monoclinic Al4AsP3 (Cm) by r²SCAN -> calculated direct gap E_g,dir 2.060 eV
cubic Ca4Cl5F3 (P-43m) by HSE06@PBE -> calculated direct gap E_g,dir 6.498 eV
cubic BiCl6Cs2Tl (Fm-3m), on the lattice of Cs2TlBiBr6 by HSE06@PBE -> calculated direct gap E_g,dir 3.455 eV
tetragonal HfO7Sr3Zr (I4mm) by LAK -> calculated direct gap E_g,dir 4.268 eV
SiGe (P3m1), +1% uniaxial strain along [0001] by HSE06 -> calculated direct gap E_g,dir 1.578 eV
La4HfTi3O14 (R-3m) by r2SCAN0 -> calculated direct gap E_g,dir 5.492 eV
orthorhombic YVO4 (yttrium orthovanadate) (Cmmm), at 7.5 GPa by r²SCAN -> calculated direct gap E_g,dir 1.058 eV; vs measured: YVO4 (zircon, I41/amd) at ambient pressure: band gap = 3.8 eV (single crystal, optical absorption and reflectance)
rhombohedral Al2GaIn2P5 (R3m), +1.2% uniaxial strain along [1-100] by WC -> calculated direct gap E_g,dir 1.058 eV
rhombohedral MoSeTe (R3m), +3% biaxial strain in the (0001) plane by PBE+rVV10L -> calculated direct gap E_g,dir 1.122 eV
MoSSe3Te2W2, ultrathin sheet, -0.75% biaxial strain in its plane by HSE06@PBE -> calculated direct gap E_g,dir 1.932 eV
orthorhombic AsGaInP (I212121), -1% uniaxial strain along [010] by HSE06@PBE -> calculated direct gap E_g,dir 1.106 eV
tetragonal BaCaO6Zr2 (P4/mmm) by PBE0@PBE -> calculated direct gap E_g,dir 6.167 eV
AlInGa2Zn2O8 (Pm), -1.5% uniaxial strain along [100] by GGA-PBE -> calculated direct gap E_g,dir 1.559 eV
trigonal AlGaN2 (P3m1), -3% biaxial strain in the (11-20) plane, other dimensions held by HSE06@PBE -> calculated direct gap E_g,dir 4.704 eV
HfSSe, ultrathin sheet by r²SCAN -> calculated direct gap E_g,dir 1.881 eV
HfS2Se2Ti, ultrathin sheet, +0.8% biaxial strain in its plane by revTPSS -> calculated direct gap E_g,dir 0.301 eV